Calculated properties

When Ni6VZn5 (Cmmm) is calculated with r2SCAN meta-GGA, the cell volume per atom is 11.6 Å³ per atom.
When Bi6CdS8I4 (P-1) is calculated with r²SCAN+rVV10, the cell volume per atom is 30.5 Å³ per atom.
When Sb5TeY6 (C2/m) is calculated with r²SCAN+rVV10, the cell volume per atom is 29.5 Å³ per atom.
We ran r2SCAN meta-GGA on As2CsNpO8 (P-3) and found that its cell volume per atom is 19.0 Å³ per atom.
We ran r2SCAN meta-GGA on BiSn3Sr2Zn4 (P-4m2) and found that its cell volume per atom is 25.2 Å³ per atom.
We ran r2SCAN meta-GGA on Ba2NpCmO6 (Fm-3m) and found that its cell volume per atom is 17.1 Å³ per atom.
We ran r2SCAN meta-GGA on La3MgCo (Pm-3m) and found that its cell volume per atom is 31.3 Å³ per atom.
We ran r2SCAN meta-GGA on Rb3DyHo2O6 (C2/m) and found that its cell volume per atom is 16.9 Å³ per atom.
We ran r2SCAN meta-GGA on RhV15 (Pm-3m) and found that its cell volume per atom is 13.3 Å³ per atom.
We ran r2SCAN meta-GGA on Au4Cu2Zn3 (C2/m) and found that its cell volume per atom is 15.0 Å³ per atom.
When NbCoIrGa (I-4m2) is calculated with r2SCAN meta-GGA, the cell volume per atom is 14.0 Å³ per atom.
We ran r2SCAN meta-GGA on BHf2Pd2Rh4 (I4/mmm) and found that its cell volume per atom is 14.4 Å³ per atom.
When La2Mn2O7Sr (I4mm) is calculated with r²SCAN+U, the cell volume per atom is 12.9 Å³ per atom.
We ran r2SCAN meta-GGA on BaBiF7 (Pa-3) and found that its cell volume per atom is 14.1 Å³ per atom.
We ran r2SCAN meta-GGA on Al5CuMn4 (P4/mmm) and found that its cell volume per atom is 13.7 Å³ per atom.
We ran r2SCAN meta-GGA on Ag2LaSc2 (P4/mbm) and found that its cell volume per atom is 24.0 Å³ per atom.
When C17H17ClO4 (P-1) is calculated with r²SCAN+rVV10, the cell volume per atom is 9.2 Å³ per atom.
We ran r²SCAN+rVV10 on TeSe2 (P1) and found that its cell volume per atom is 30.5 Å³ per atom.
When FeIn5Ti (P4/mmm) is calculated with r2SCAN meta-GGA, the cell volume per atom is 20.8 Å³ per atom.
When LaRhPF (P4/nmm) is calculated with r2SCAN meta-GGA, the cell volume per atom is 16.9 Å³ per atom.
When Sc2Sb (P4/nmm) is measured, the volume is 23.09 Å³/atom (293 K, diffraction). We ran r2SCAN meta-GGA on Sc2Sb (I4/mmm) and found that its cell volume per atom is 23.4 Å³ per atom.
We ran r2SCAN meta-GGA on Al4CoIrY2 (Amm2) and found that its cell volume per atom is 18.4 Å³ per atom.
We ran r2SCAN meta-GGA on As2CuSr (I4/mmm) and found that its cell volume per atom is 21.6 Å³ per atom.
When VIr5 (Cmmm) is calculated with r2SCAN meta-GGA, the cell volume per atom is 13.9 Å³ per atom.